First-principles data

* GaO₃Sc [#221]: SevenNet-0 (machine-learned potential) lowest optical phonon at the zone centre (negative if imaginary) -215.3 cm⁻¹
* Cl₂Cs₃I [#187]: DFT (PBE) density 3.365 g/cm³, mean distance to the nearest neighbour 3.625 Å, lattice constant a 5.002 Å, lattice constant c 13.59 Å, mean distance from the Cs site to its first shell of neighbours 3.732 Å
* AuBiCl₄ [#12]: PBEsol0 theoretical smallest direct gap 2.418 eV
* FOTi [#166]: DFT (PBE) volume 10.4 Å³ per atom
* BrCu [#205], P = 2 GPa: DFT (PBEsol) volume 18.9 Å³ per atom; vs experiment: BrCu (F-43m) at ambient pressure: volume = 23.03 Å³/atom (diffraction)
* fcc Fe [#225]: PW91 (remark: not the ground state) density of states within about 0.2 eV of the Fermi level 1.466 states/eV per atom, mean Fermi velocity 3.765 10⁵ m/s, spin polarisation near the Fermi level 13.79 %, largest spin moment on one atom 1.040 μB; vs experiment: ordered moment = 0.7 μB (γ (fcc), for Fe, approximate, metastable γ-Fe at low temperature)
* SbTe [Fm-3m], started as rocksalt: PBE+D3(BJ) bulk modulus 58 GPa
* As₄Ga₃In₂P [#160], P = 6 GPa: PBE+D3 volume 23.1 Å³ per atom